First-principles data

Calculations on Cu6Zn5Al (Cmmm) with SOGGA (remark: doubtful: it includes the strain energy of another functional's geometry) yield a formation energy of -0.13 eV/atom.
Calculations on a (010) slab of SrO3 (No. 41) (thickness t = 12.9 Å) with r²SCAN yield an ionization energy of 4.78 eV.
Calculations on a (010) slab of AgSn2As3 (No. 9) (thickness t = 6.4 Å) with HSE (remark: doubtful: it includes the strain energy of another functional's geometry) yield a surface energy of 0.53 J/m2.
Calculations on a (100) slab of Cs3H2F (No. 139) (thickness t = 4.3 Å) with HSEsol yield an ionization energy of 3.64 eV.
With LDA, we obtain for an atomically thin sheet of Sn2PtS6 (No. 12) (1L) (remark: doubtful: it includes the strain energy of another functional's geometry) a formation energy of -0.50 eV/atom.
With r²SCAN, we obtain for Sr6TeS4Se (No. 12) (remark: doubtful) a mean electron effective mass of 0.41 m_e.
With r²SCAN, we obtain for a (010) slab of CaLaNiCu (No. 38) (thickness t = 5.9 Å) a surface energy of 1.02 J/m2.
Calculations on a (110) thin film of Sc2ZrZn (thickness t ≈ 9 Å (ordered-cell indices), Al substitution at the outermost Sc sites) with HSE yield a work function of 3.71 eV.
Calculations on Sc substituting for Ga in Ga2Se2Te (I41md) (1 in 12) with r²SCAN yield a computed widest gap near the Fermi level of 2.002 eV and a computed gap between filled and empty levels of 2.002 eV.
Calculations on SrAg2Te2 (No. 164) with HISS yield a computed smallest direct gap of 2.113 eV and a hole mass (harmonic mean over directions) of 0.322 m_e.
Calculations on the (110) surface of HfPdCu (I4mm) (14.3 Å film) with BLYP (remark: doubtful: it includes the strain energy of another functional's geometry) yield a surface energy of 1.29 J/m2.
Calculations on Sb_Al (site 1 of 3) in orthorhombic MnAl6 (1/24 substitution) with optB86b-vdW (remark: doubtful: it includes the strain energy of another functional's geometry) yield a substitution energy of 1.02 eV.
With HSE, we obtain for the (010) surface of Ta2Se3 (P21/m) (10.1 Å film) a computed smallest direct gap of 0.506 eV.
With GGA-PBEsol, we obtain for a (110) slab of CaPb (No. 123) (thickness t = 20.1 Å) (remark: doubtful) a surface energy of 0.55 J/m2.
Calculations on C_B in Ca2IrB (No. 160) (1/13 substitution) with r²SCAN yield a substitution energy of 1.59 eV.
With r²SCAN, we obtain for Mn_Cu (next to 6 Ag and 6 Cu) in Ag2Cu3 (No. 84) (1/18 substitution) a substitution energy of -0.07 eV.
With GGA-PBEsol, we obtain for Li_Cu in Pt7Cu2 (No. 162) (1/6 substitution) a substitution energy of -1.09 eV.
With r2SCAN+SOC, we obtain for Pd_Ag in AuAg2 (No. 139) (1/18 substitution) (remark: doubtful) a density of states within about 0.4 eV of the Fermi level of 0.239 states/eV per atom.
With GGA-PBEsol, we obtain for In substituting for Cd in Rb2SrCdAs2 (P-4m2) (1 in 4) a computed widest gap near the Fermi level of 0.392 eV and a computed gap between filled and empty levels of 0.000 eV.
Experiment gives Nb3Pt (Pm-3n) a volume of 16.96 Å³/atom (diffraction). With r²SCAN, we obtain for A15 Nb3Pt a volume of 17.3 Å³/atom.
Calculations on Zn_Cu in Cu3TaS3Te (No. 160) (1/12 substitution) with r²SCAN yield a computed widest gap near the Fermi level of 1.488 eV and a computed gap between filled and empty levels of 0.000 eV.
With rVV10, we obtain for Pd4Te (No. 114) a density of states within about 0.2 eV of the Fermi level of 0.419 states/eV per atom.
With MVS, we obtain for a neutral Pt vacancy (12-fold site) in Pt5InBi (P4/mmm) (28-atom cell) a density of states within about 0.4 eV of the Fermi level of 0.354 states/eV per atom.
With r²SCAN, we obtain for Ge2Si3C2 (No. 8) a density of states within about 0.4 eV of the Fermi level of 0.131 states/eV per atom.